First-principles data

Formula & Symmetry & Case & Method & Remark & Result & experimental value \\
\hline
Ba$_4$TiBi$_4$ & C2/c, No. 15 & - & r2SCAN+rVV10 & - & modulus of rigidity (G) 15 GPa; Young's modulus 38 GPa & - \\
LiAl$_7$As$_6$S$_2$ & P-4m2, No. 115 & - & r2SCAN+rVV10 & - & theoretical minimum direct band gap 1.91 eV & - \\
Na$_6$Bi$_2$O (112) surface & C2/c, No. 15 & - & r2SCAN+rVV10 & - & work function φ 2.7 eV & - \\
Hf$_9$TiSnO$_{21}$ & P-1, No. 2 & - & DFT-HSE06 & - & theoretical minimum direct band gap 2.69 eV & - \\
Gd$_4$Bi$_2$O & Pmmn, No. 59 & - & r2SCAN+rVV10 & - & V/N 26 Å^3/atom & - \\
K$_2$BaMo$_2$O$_8$ & R-3m, No. 166 & - & DFT-r2SCAN & - & theoretical band gap E$_g$ 4.9 eV & - \\
ScMnCo & P4mm & - & DFT-r2SCAN & the magnetic order is undecided & net magnetization 0.0 μB/atom & - \\
Hf$_5$N$_4$Te$_4$ (100) surface & P2/m, No. 10 & - & DFT-PBEsol & - & surface formation energy 0.4 J/m^2 & - \\
Ba$_2$ZrWO$_6$ & Fm-3m, No. 225 & - & DFT-r2SCAN & - & maximum atomic magnetic moment μ$_{max}$ 0.66 μB; volume magnetization μ$_{0M}$ 0.00 T; modulus of the electron spin polarization P(E$_F$) 0.00 %; energy gain of the FM state over the most stable alternative spin configuration -101 meV per magnetic atom & - \\
CuSi$_2$P$_3$ & Cc, No. 9 & - & an optimally tuned hybrid with spin-orbit coupling & - & theoretical band gap E$_g$ 0.9 eV & - \\
Sc$_4$MgRu$_6$As$_6$ (211) surface & Im-3m, No. 229 & - & DFT-r2SCAN & - & work function φ 4.0 eV & - \\
RuAsP & P2$_1$2$_1$2$_1$, No. 19 & - & DFT-r2SCAN & - & net magnetization 0.0 μB/atom & - \\
HgTe & Pnnm, No. 58 & - & DFT-HSE06 & - & theoretical band gap E$_g$ 0.8 eV & HgTe (F-43m): band gap 0 eV (a semimetal, at an unstated temperature) \\
Mg$_2$HfO$_4$ & P4$_1$22, No. 91 & - & r2SCAN+rVV10 & - & ρ 5.98 g cm⁻³; ΔE vs. competing phases 63 meV atom⁻¹; cohesive energy per atom 6.44 eV/atom & - \\
ordered Sr$_{0.5}$Ca$_{0.5}$NiBN & Pmma, No. 51 & - & r2SCAN+rVV10 & - & surface energy for the energetically favored orientation and termination 0.76 J/m^2; work function Φ for the most stable facet and termination 1.68 eV & - \\
MgPdUO$_6$ & P312, No. 149 & - & DFT-r2SCAN & - & net magnetization 0.0 μB/atom & - \\
Cs$_8$Co$_3$FeW$_3$ReN$_{14}$ & P1, No. 1 & - & DFT-r2SCAN & - & maximum atomic magnetic moment μ$_{max}$ 2.81 μB; energy gain of the FM state over the most stable alternative spin configuration -118.1 meV per magnetic atom & - \\
Zr$_3$Ta$_6$C$_7$ & P-31m, No. 162 & - & DFT-r2SCAN & - & enthalpy of formation -0.8 eV/atom & - \\
CoOsAl$_2$ & Fm-3m, No. 225 & - & DFT-r2SCAN & - & average energy of a set of vacancies 1.81 eV & - \\
BiBAsO$_3$(BO$_3$) & P2$_1$3, No. 198 & - & DFT-r2SCAN & - & ρ 5.24 g cm⁻³; ΔE vs. competing phases 101 meV atom⁻¹; cohesive energy per atom 5.33 eV/atom & - \\
ZnBe$_2$Te$_3$ & Cmc2$_1$, No. 36 & antimony substitutional on tellurium & the study of a defect (r2SCAN+rVV10, against HSE06's band edges, with one trapped carrier's self-interaction removed) & - & defect formation energy at mid-gap under the most favorable growth conditions 0.08 eV & - \\
Te2O5 & P21 & (100) surface & DFT-r2SCAN & - & surface formation energy 0.7 J/m^2 & - \\
Cs7Zn12InSe16 & Cm & - & r2SCAN+rVV10 & - & V/N 28 Å^3/atom & - \\
Na$_2$Ca$_9$Sn$_3$O$_4$ & Cmmm, No. 65 & - & r2SCAN+rVV10 & - & net magnetization 0.0 μB/atom & - \\
Cu$_2$MgSnTe$_4$ & I-4, No. 82 & interstitial hydrogen & r2SCAN, against HSE06's band edges & - & donor ionization energy 0.04 eV; acceptor ionization energy 0.67 eV; depth of the defect's deepest level from the nearer band edge 0.04 eV; formation energy of H_i⁺ at the VBM 1.24 eV & - \\
BaGdO$_2$ (10-11) surface & R-3m, No. 166 & - & DFT-r2SCAN & - & work function φ 2.6 eV & - \\
Cu2HgSiTeS3 & Cm & (001) surface & DFT-r2SCAN & - & surface formation energy 0.3 J/m^2 & - \\
Mg$_2$SnSe$_4$ & P2/m, No. 10 & - & r2SCAN+rVV10 & - & net magnetization 0.0 μB/atom & - \\
ZnBeS$_2$ & Pna2$_1$, No. 33 & - & DD-RSH-CAM with spin-orbit coupling & - & theoretical difference between the lowest direct and fundamental band gaps (E$_{dir}$ − E$_g$) in DD-RSH-CAM 0.09 eV & - \\
NiCrO$_4$ & R-3, No. 148 & - & r2SCAN+U+rVV10 & - & enthalpy of formation -1.5 eV/atom & - \\
KBiO$_3$ & Pn-3, No. 201 & - & DFT-HSE06 & - & theoretical minimum direct band gap 2.22 eV; theoretical electronic band gap E$_g$ with SOC included 2.18 eV; ρ 5.88 g cm⁻³; ΔE vs. competing phases 14 meV atom⁻¹ & KBiO3 (phase not stated): band gap 2.04 eV \\
BaMo3O10 & P21/c & - & DFT-HSE06 & - & theoretical band gap E$_g$ 3.8 eV & - \\